{"formula": "Sc3HfTiN5", "sg": "R3m", "xc": "DFT (r2SCAN)", "modulus of rigidity (G) [GPa]": 183, "elastic modulus [GPa]": 437}
{"formula": "TiNbS2", "sg": "Imm2", "xc": "DFT (PBEsol)", "modulus of rigidity (G) [GPa]": 116, "elastic modulus [GPa]": 286}
{"formula": "tetragonal InHg2LiTe4", "sg": "I-4", "xc": "DFT (r2SCAN)", "modulus of rigidity (G) [GPa]": 13, "elastic modulus [GPa]": 34}
{"formula": "triclinic Hf8AgNdCa2Ba4O24", "sg": "P1", "xc": "DFT (r2SCAN)", "modulus of rigidity (G) [GPa]": 95, "elastic modulus [GPa]": 239}
{"formula": "hexagonal Os7Mo2C", "sg": "P-6m2", "xc": "DFT (r2SCAN)", "modulus of rigidity (G) [GPa]": 232, "elastic modulus [GPa]": 582}
{"formula": "orthorhombic Ga4ZnAs4S", "sg": "Imm2", "xc": "DFT (r2SCAN)", "modulus of rigidity (G) [GPa]": 45, "elastic modulus [GPa]": 111}
{"formula": "monoclinic Rb3Ca2Mo2O12As", "sg": "C2/c", "xc": "DFT (r2SCAN)", "modulus of rigidity (G) [GPa]": 24, "elastic modulus [GPa]": 62}
{"formula": "NZP-type BaZr4P6O24", "xc": "DFT (r2SCAN)", "modulus of rigidity (G) [GPa]": 46, "elastic modulus [GPa]": 110}
{"formula": "orthorhombic Cs2Te2S", "sg": "Pnma", "xc": "r2SCAN+rVV10", "modulus of rigidity (G) [GPa]": 8, "elastic modulus [GPa]": 21}
{"formula": "cubic HgLi3", "sg": "Pm-3m", "xc": "DFT (r2SCAN)", "modulus of rigidity (G) [GPa]": 12, "elastic modulus [GPa]": 32}
{"formula": "hexagonal TaBiS2", "sg": "P63/mmc", "xc": "r2SCAN+rVV10", "modulus of rigidity (G) [GPa]": 27, "elastic modulus [GPa]": 75}
{"formula": "orthorhombic Al2Ta3", "sg": "Cmmm", "xc": "DFT (r2SCAN)", "modulus of rigidity (G) [GPa]": 95, "elastic modulus [GPa]": 241}
{"formula": "orthorhombic HgBa2S3", "sg": "Pnma", "xc": "DFT (r2SCAN)", "modulus of rigidity (G) [GPa]": 24, "elastic modulus [GPa]": 61}
{"formula": "orthorhombic Ti2PdBa6O11", "sg": "Immm", "xc": "r2SCAN+rVV10", "modulus of rigidity (G) [GPa]": 54, "elastic modulus [GPa]": 141}
{"formula": "tetragonal Be5Ni3Co", "sg": "I4mm", "xc": "DFT (r2SCAN)", "modulus of rigidity (G) [GPa]": 129, "elastic modulus [GPa]": 316}
{"formula": "cubic Mo3Ni2TlCsO12", "sg": "P213", "xc": "r2SCAN+U", "modulus of rigidity (G) [GPa]": 26, "elastic modulus [GPa]": 65}
{"formula": "cubic Al3Ni4Mn", "sg": "Im-3m", "xc": "DFT (r2SCAN)", "modulus of rigidity (G) [GPa]": 88, "elastic modulus [GPa]": 225}
{"formula": "hexagonal Ga2Ru2Ge6Te3", "sg": "P-6m2", "xc": "DFT (r2SCAN)", "modulus of rigidity (G) [GPa]": 39, "elastic modulus [GPa]": 101}
{"formula": "hexagonal Fe12Dy2As7", "sg": "P-6", "xc": "DFT (r2SCAN)", "modulus of rigidity (G) [GPa]": 42, "elastic modulus [GPa]": 111}
{"formula": "VSi2", "sg": "Fddd", "xc": "DFT (PBEsol)", "modulus of rigidity (G) [GPa]": 141, "elastic modulus [GPa]": 337, "experiment": "VSi2 (P6222): shear modulus 142 GPa, Young's modulus 342.6 GPa (single crystal, Hill average of measured single-crystal elastic constants)"}
{"formula": "tetragonal LaN", "sg": "I4mm", "xc": "DFT (r2SCAN)", "modulus of rigidity (G) [GPa]": 53.4, "elastic modulus [GPa]": 139}
{"formula": "orthorhombic Tc3Sc5B4", "sg": "Pmmm", "xc": "DFT (r2SCAN)", "modulus of rigidity (G) [GPa]": 61, "elastic modulus [GPa]": 161}
{"formula": "trigonal Nb2Ti", "sg": "P-3m1", "xc": "r2SCAN+rVV10", "modulus of rigidity (G) [GPa]": 38, "elastic modulus [GPa]": 105}
{"formula": "Cs2RbSrSiS4I", "sg": "P21/c", "xc": "DFT (r2SCAN)", "modulus of rigidity (G) [GPa]": 9, "elastic modulus [GPa]": 23}